Calculated properties

| formula | symmetry | case | theory | remark | result | lab value |
|---|---|---|---|---|---|---|
| monoclinic Pb$_4$SnS$_4$Se | Cm | neutral fluorine interstitial defect (F$_\text{i}$), 30-atom cell | HSE | - | calculated widest gap near the Fermi level 0.710 eV; calculated gap between filled and empty levels 0.000 eV | - |
| rhombohedral In$_4$Ga$_2$AlAs$_7$ | R3m | neutral aluminum-on-gallium antisite (AlGa) (site 1 of 2), 56-atom cell, from the pure elements | PET-MAD-S 1.6 (machine-learned potential) | - | defect formation energy -0.35 eV | - |
| L21 Co$_2$FeSi | - | - | LDA (VWN) | - | density of states within about 0.4 eV of the Fermi level 1.228 states/eV per atom; largest spin moment on one atom 2.619 μB | ordered moment = 2.6 μB (L2_1 full Heusler, for Fe, 300 K, XMCD at L2) |
| monoclinic InGa$_7$P$_5$As$_3$ | Pm | carbon incorporated on the phosphorus sublattice (CP) (site 1 of 5), 1 in 10 | GGA-PBEsol | - | substitution energy 2.88 eV | - |
| tetragonal LaIr$_2$In$_2$ | I4/mmm | (100) surface, 8.6 Å film | r²SCAN+SOC | - | work function 4.01 eV | - |
| NbO$_2$I | - | bromine incorporated on the iodine sublattice (BrI) in a sheet, 25% Br | GGA-PBEsol | doubtful | ionization energy 5.93 eV | - |
| cubic Ti$_3$SnC | Pm-3m | - | rSCAN | - | density of states within about 0.4 eV of the Fermi level 1.123 states/eV per atom | - |
| cubic Ti$_3$Sb | - | tin incorporated on the antimony sublattice (SnSb), 1 in 8 | r²SCAN | - | substitution energy 0.42 eV | - |
| hexagonal Ru$_5$Co$_7$ | P-6m2 | - | GGA-PBEsol | doubtful | density of states within about 0.4 eV of the Fermi level 1.066 states/eV per atom; spin polarisation near the Fermi level -16.48 %; shear modulus (Hill average) 142.5 GPa; Young's modulus (Hill average) 363.2 GPa; elastic constant C11 480.6 GPa; elastic constant C12 186.5 GPa | - |
| rhombohedral PtAgF$_6$ | R-3 | neutral platinum vacancy (VPt), 32-atom cell | LDA | - | density of states within about 0.4 eV of the Fermi level 0.722 states/eV per atom | - |
| tetragonal Mn$_2$Pt$_9$Pd | P4/mmm | neutral palladium vacancy (VPd), 48-atom cell | r²SCAN | doubtful | net spin moment of the cell 39.16 μB | - |
| rhombohedral Hf$_2$Zr$_2$MoC$_5$ | R3m | - | rev-vdW-DF2 | - | density of states within about 0.4 eV of the Fermi level 0.242 states/eV per atom | - |
| tetragonal Ga$_2$SiS | I-42d | - | vdW-DF2 | - | elastic constant C33 80.33 GPa; elastic constant C44 36.92 GPa; Poisson's ratio (Hill average) 0.238; longitudinal speed of sound in a polycrystal 5.055 km/s; transverse speed of sound in a polycrystal 2.964 km/s; elastic Debye temperature 339.0 K | - |
| Sc5O2 | C2/c | - | GGA-PBEsol | - | bulk modulus 102 GPa | - |
| monoclinic ScBiSe$_3$ | Cm | - | r²SCAN+D3(BJ) | - | volume 26.3 Å³/atom | - |
| hexagonal Ti$_5$Sn$_3$ | P6$_3$/mcm | gold incorporated on the tin sublattice (AuSn), 1 in 12 | GGA-PBEsol | - | density of states within about 0.4 eV of the Fermi level 0.941 states/eV per atom | - |